Calculated properties

As measured, ScF3 (Pm-3m) has a volume of 16.15 Å³/atom (300 K, diffraction).
Task: estimate the MS2 result for ScF3 (Pm-3m).
Answer: volume 17 Å3/atom

In experiments on unstrained CdTe (F-43m), the volume is 34.01 Å³/atom (diffraction).
Task: estimate the DFT (PBE) result for CdTe (-1.5% uniaxial strain parallel to [001]).
Answer: volume 36 Å3/atom